C54-TiSi2 by r2SCAN → lattice constant a 4.779 Å, lattice constant b 8.232 Å, lattice constant c 8.520 Å, density 4.124 g/cm³, mean distance to the nearest neighbour 2.528 Å, mean distance from Ti to its 10 nearest neighbours 2.669 Å [lab value: a = 4.8, b = 8.27, c = 8.55 Å (quoted from Rosenkranz and Frommeyer, on the paper's own axes), density 4150 kg/m³ (orthorhombic)]
InAl3N2As2 in P3m1 by LDA → density of states within about 0.2 eV of the Fermi level 0.103 states/eV per atom
VIrCo in P63/mmc by mBEEF → volume 12.0 Å³/atom
Ti2AgB2 in Cmmm by PET-OMAD-S (machine-learned potential) → bulk modulus 154 GPa
Sn2PbSi5 in P-42m, with the lattice vectors of Sn2GeSi5 by HISS → calculated smallest direct gap 0.706 eV
L12 FePt3 by MEAM (force field) (remark: not the ground state) → volume 14.2 Å³/atom [lab value: volume 14.42 Å³/atom (diffraction)]
Zr2TaNbO8F2 in P2 by LDA → calculated smallest direct gap 3.272 eV
AlSb in F-43m, -3.6% biaxial strain parallel to (001) by HSE06 → calculated band gap 1.44 eV [lab value: unstrained AlSb (F-43m): band gap 1.63 eV (300 K)]
Mn3Si in Pm-3m by MS-PBEl → density of states within about 0.2 eV of the Fermi level 1.028 states/eV per atom, mean Fermi velocity 2.127 10⁵ m/s, spin polarisation near the Fermi level 31.47 %, largest spin moment on one atom 1.879 μB [lab value: Mn3Si (D0_3, Fm-3m): ordered moment 1.72 μB (for Mn, 4.2 K, C site)]
Y4NS3 in I4/mmm by PET-MAD-S 1.6 (machine-learned potential) → lowest optical phonon at the zone centre (negative if imaginary) -34.13 cm⁻¹
HfTaIn4 in P4/mmm by HSE06 → bulk modulus 92 GPa
Ni6Ge2Si in P-62m by PBEsol → calculated band gap 0.00 eV
HfZr2N in Immm by optPBE-vdW → density of states within about 0.2 eV of the Fermi level 0.578 states/eV per atom, mean Fermi velocity 3.645 10⁵ m/s
PbGeTe3 in P-31m by LAK (remark: doubtful: it includes the strain energy of another functional's geometry) → formation energy -0.11 eV/atom
Au3Ag3Al2 in P-62m by PET-OMAD-S (machine-learned potential) → elastic constant C44 42.95 GPa, Poisson's ratio (Hill average) 0.369, longitudinal speed of sound in a polycrystal 3.734 km/s, transverse speed of sound in a polycrystal 1.700 km/s, elastic Debye temperature 224.2 K
Ba3Sc4O9 in R-3, +4.5% biaxial strain in the (11-20) plane, other dimensions held by PBEsol → energy relative to the unstrained cell 50.72 meV/atom, mean in-plane stress, positive in tension 11.53 GPa
TiSi3C4 in P-4m2 by PET-MAD-S 1.6 (machine-learned potential) → bulk modulus 200 GPa
Hg6Se4TeS in Cm by MS2 (remark: doubtful: it includes the strain energy of another functional's geometry) → formation energy -0.16 eV/atom
AuSeO3 in P21/m by HSE06 (remark: doubtful: it includes the strain energy of another functional's geometry) → formation energy -0.04 eV/atom
GeSi5 in P3m1, at 0.5 GPa by PBEsol → lowest optical phonon at the zone centre (negative if imaginary) 83.22 cm⁻¹, mean lattice thermal conductivity at 300 K 59.62 W/(m K), lattice thermal conductivity across the c axis at 300 K 66.32 W/(m K), lattice thermal conductivity along the c axis at 300 K 46.21 W/(m K), mean lattice thermal conductivity at 300 K with a single isotope of each element 66.17 W/(m K)
cubic perovskite CaFeO3 in Pm-3m by rVV10+U → volume 11.2 Å³/atom
Y6BiO12 in R-3, -3% biaxial strain parallel to (11-20) by vdW-DF2 → density of states within about 0.4 eV of the Fermi level 0.536 states/eV per atom
Ga5As4Sb in R3m by GFN1-xTB (tight binding) → volume 25.1 Å³/atom
ScLiS2 in P3m1 by HSE06 → formation energy -1.96 eV/atom
ZrAlN2 in I41/amd by PBEsol → density of states within about 0.2 eV of the Fermi level 0.231 states/eV per atom, shear modulus (Hill average) 162.4 GPa, Young's modulus (Hill average) 401.3 GPa, elastic constant C11 462.3 GPa, elastic constant C12 135.6 GPa, elastic constant C13 135.1 GPa
B2Se2ClF in Amm2 by r2SCAN+D4 → hole mass (harmonic mean over directions) 0.808 m_e, energy of mixing from BSeF and BSeCl in the Amm2 structure -1.967 meV/atom
Sr2PtO4 in Cmmm by HSE06 → calculated band gap 2.63 eV
Mo2WSe6 in Cm, at 1 GPa by rVV10 → lowest optical phonon at the zone centre (negative if imaginary) 107.4 cm⁻¹
Al3Y in Pm-3m, with the lattice vectors of Mg3Y by r2SCAN → mean distance to the nearest neighbour 3.300 Å, mean distance from the Al site to its 12 nearest neighbours 3.300 Å
W2Nb2GeSi7 in P4mm by r2SCAN → volume 14.2 Å³/atom
Mg2GeO4 in I-42m by AM05 → electron effective mass 0.38 m_e
Sn2F3I in Cmcm by r2SCAN → lattice constant a 4.311 Å, lattice constant b 14.18 Å, lattice constant c 9.051 Å, density 5.058 g/cm³, mean distance to the nearest neighbour 2.395 Å [lab value: a = 4.371, b = 13.502, c = 9.34 Å (diffraction, on the paper's own axes)]